In the lab, SiO2 (P42/mnm) shows a volume of 7.77 Å³/atom (diffraction). At the DFT-LDA level, rutile-type silicon dioxide shows a volume per atom of 8 Å³ per atom. At the GGA-PBEsol level, α-magnesium bismuthide shows a volume per atom of 28 Å³ per atom. At the MACE-MPA-0 (machine-learned potential) level, CuPt-ordered GaInAs2 shows a volume per atom of 27 Å³ per atom. According to GGA-PBE, tetragonal SrCaZrTiO6 [I-4, No. 82] has a volume per atom of 13 Å³ per atom. According to GGA-PBEsol, rhombohedral BST50 (BaSrTi2O6) [R3m, No. 160] has a volume per atom of 12 Å³ per atom. According to GGA-PBE, monoclinic Ca4SeS3O12 [Pm, No. 6] has a volume per atom of 15 Å³ per atom. According to WC, tetragonal Ag2AlGaTe4 [I-4, No. 82] has a volume per atom of 30 Å³ per atom. According to PET-OMat-S (machine-learned potential), cubic Li3GdAg4 [Im-3m, No. 229] has a volume per atom of 20 Å³ per atom. In the lab, SrTiO3 (Pm-3m) shows a volume of 11.85 Å³/atom (diffraction). At the MACE-MPA-0+D3(BJ) (machine-learned potential) level, cubic STO shows a volume per atom of 12 Å³ per atom. Experiment gives Ge (Fd-3m) a volume of 22.63 Å³/atom (298 K, diffraction). At the GGA-PBEsol level, hexagonal-diamond germanium [P6_3/mmc, No. 194] shows a volume per atom of 23 Å³ per atom. According to GGA-PBEsol, tetragonal Pb4FeRuTa2O12 [I4/mmm, No. 139] has a volume per atom of 13 Å³ per atom. According to GGA-PBEsol, tetragonal Si2GeC [P-4m2, No. 115] has a volume per atom of 15 Å³ per atom. According to MACE-MPA-0 (machine-learned potential), rhombohedral Zn4SnGeSi2O12 [R3, No. 146] has a volume per atom of 10 Å³ per atom. According to BLYP, orthorhombic CuAlF4 [Cmmm, No. 65] has a volume per atom of 13 Å³ per atom. At the revPBE level, rhombohedral GaAlO3 [R32, No. 155] shows a volume per atom of 10 Å³ per atom. At the GGA-PBEsol level, tetragonal CaPd2As2 [I4/mmm, No. 139] shows a volume per atom of 19 Å³ per atom. At the DFT-LDA level, monoclinic Sc2GaAlN4 [Cm, No. 8] shows a volume per atom of 10 Å³ per atom. According to GGA-PBE, tetragonal InSc2GaN4 [I-4m2, No. 119] has a volume per atom of 12 Å³ per atom. At the GGA-PBE level, SnPbPCl [P2/m] shows a volume per atom of 28 Å³ per atom. According to PET-OMAD-S (machine-learned potential), TaNb3N4 [C2] has a volume per atom of 11 Å³ per atom. According to GGA-PBEsol, trigonal Cd2SeTe [P3m1, No. 156] has a volume per atom of 31 Å³ per atom. At the GGA-PBE level, Mg8Si3Ge [Pm-3m] shows a volume per atom of 22 Å³ per atom. At the r2SCAN meta-GGA level, Sc3AlN4 [Pm-3m] shows a volume per atom of 11 Å³ per atom. According to PET-OMAD-S+D3(BJ) (machine-learned potential), hexagonal Mg4AsCl5 [P-62m, No. 189] has a volume per atom of 24 Å³ per atom. At the optB88-vdW level, monoclinic Bi4TeS3Se2 [P2/m, No. 10] shows a volume per atom of 29 Å³ per atom. According to GGA-PBE, rhombohedral Si2GeSn [R3m, No. 160] has a volume per atom of 25 Å³ per atom. At the GGA-PBE level, HfZrCrN3 [I4mm] shows a volume per atom of 11 Å³ per atom. According to SevenNet-0+D3(BJ) (machine-learned potential), monoclinic BiInTe3 [C2/m, No. 12] has a volume per atom of 32 Å³ per atom. At the PBE+D3(BJ) level, hexagonal Al2GaB3N3P3 [P-62m, No. 189] shows a volume per atom of 14 Å³ per atom. According to GGA-PBEsol, monoclinic Mg2Y3Lu [C2, No. 5] has a volume per atom of 28 Å³ per atom. At the GGA-PBEsol level, monoclinic LaLu5Al2O12 [Cm, No. 8] shows a volume per atom of 13 Å³ per atom. In the lab, NiFe (P4/mmm) shows a volume of 11.49 Å³/atom (diffraction). According to CHGNet 0.3.0 (machine-learned potential), monoclinic NiFe [C2/m, No. 12] has a volume per atom of 11 Å³ per atom.